Computed values

Compound & Space group & Method & Formation enthalpy [eV per atom] & measured \\
\hline
C9H8MnO6 & #4 & r²SCAN+rVV10 & -0.6 & - \\
K4PbNp3O12 & Im-3m & r2SCAN & -2.7 & - \\
Y3RhGa3Ge2 & #189 & r2SCAN & -0.9 & - \\
Pd3Pt4Al2 & #12 & r2SCAN & -0.6 & - \\
MgRh3In3 & R-3m & r2SCAN & -0.5 & - \\
Y2NiN2 & #139 & r2SCAN & -1.5 & - \\
C10H4Cl2N4S4 & P21/c & r²SCAN+rVV10 & 0.1 & - \\
Na2TlSbF6 & #146 & r2SCAN & -2.6 & - \\
CrB-type ZrPd & - & r2SCAN & -0.7 & ZrPd (Cm): formation enthalpy = -0.6353 eV/atom (high-temperature mixing calorimetry at 1400 K) \\
Sc6As2PS3 & #12 & r2SCAN & -1.9 & - \\
C14H19NO5S & P21 & r²SCAN+rVV10 & -0.3 & - \\
Fe2Ni7 & #162 & r2SCAN & 0.0 & - \\
ZrTi2Ni2Pd2As4 & #6 & r2SCAN & -0.8 & - \\
MoP3O9 & #9 & r²SCAN+U & -2.4 & - \\
BaIr2Ga9 & #191 & r2SCAN & -0.5 & - \\
La2MgAg & #123 & r2SCAN & -0.2 & - \\
C12H12N6O8 & #14 & r²SCAN+rVV10 & -0.4 & - \\
Sr2PdRhO6 & #12 & r2SCAN & -1.7 & - \\
C8H16N2O6Zn & #14 & r²SCAN+rVV10 & -0.6 & - \\
Mg2CdIO6 & #146 & r2SCAN & -1.5 & - \\
KTl2TmCl6 & #148 & r²SCAN+rVV10 & -2.0 & - \\
SrBiGaO5 & #15 & r2SCAN & -1.9 & - \\
Bi3Cu2Sb3O14 & #12 & r²SCAN+U & -1.4 & - \\
Tl2Ta2(HP5O16)(PO4)2 & #11 & r2SCAN & -2.3 & - \\